Computed values

1. Hf4NiSi (space group P4/mcc, no. 124): DFT-PBE net magnetic moment μ 0.00 μ_B/atom
2. ordered Hg0.2Cd0.8Te (space group I-4, no. 82): LAK (remark: doubtful: it includes the strain energy of another functional's geometry) formation energy per atom -0.49 eV atom⁻¹
3. SiC (space group P63/mmc): DFT-r2SCAN (remark: doubtful: it includes the strain energy of another functional's geometry) formation energy per atom 0.50 eV atom⁻¹; vs measured: SiC (β, cubic, F-43m): formation enthalpy -65.3 kJ/mol (298 K)
4. CaNiPI (space group R3m, no. 160): DFT-PBE DOS near E_F (about ±0.2 eV) 0.820 states/eV per atom, mean magnitude of the group velocity on the Fermi surface 2.308 10⁵ m/s, spin polarisation near the Fermi level 12.01 %, maximum spin magnetic moment on a single atom 0.201 μ_B
5. Y2Ag2MgSn (space group P3m1): DFT-PBEsol DOS near E_F (about ±0.2 eV) 0.860 states/eV per atom
6. Ca2CrO4 (space group I4/mmm, no. 139), (001) biaxial strain, ε = +1.5%: DFT-PBE strain perpendicular to the (001) plane -1.073 %
7. ordered AlP0.6As0.4 (space group R3m, no. 160), +4.5% (0001) biaxial strain, out-of-plane dimension fixed: DFT-PBEsol hole effective mass (harmonic mean over directions) 0.271 m0, strain energy 48.31 meV atom⁻¹, mean biaxial stress (tension positive) 7.341 GPa
8. PtCoO2 (space group R-3m, no. 166): DFT-PBEsol atomic volume 10.1 Å^3/atom
9. ordered Sn0.75Si0.25O2 (space group Immm, no. 71), +2.25% (001) biaxial strain, out-of-plane dimension fixed: DFT-PBEsol ⟨d_NN⟩ 1.927 angstrom, shortest center-to-vertex distance in the O coordination polyhedron 1.844 angstrom, maximum first-shell O–neighbour separation r_max 2.084 angstrom
10. Li2BiNbO6 (space group R3, no. 146): MS2 calculated min. direct gap 1.923 eV
11. ottemannite tin sesquisulfide (space group Pnma, no. 62), (010) biaxial strain, ε = +2%: HSEsol calculated min. direct gap 1.344 eV
12. δ-titanium dihydride, uniaxially strained by +2.4% along [111], zero transverse strain: DFT-r2SCAN lowest optical-branch frequency at the BZ center (negative for an imaginary mode) 1012 cm⁻¹
13. MgZn2O3 (space group Imm2, no. 44): PBE0@PBE calculated min. direct gap 3.982 eV; vs measured: MgZn2O3 (alloy, P63mc): band gap 3.99 eV (film, optical transmission)
14. HfNiCd (space group P-62m, no. 189): DFT-PBE net magnetic moment μ 0.00 μ_B/atom
15. HfTiRuN3 (space group P3m1, no. 156): PW91 atomic volume 10.4 Å^3/atom
16. LaYScBiO6 (space group Pm): MACE-MPA-0 (machine-learned potential) (remark: without LO-TO splitting) highest phonon wavenumber at q = 0 (without LO–TO splitting) 583 cm⁻¹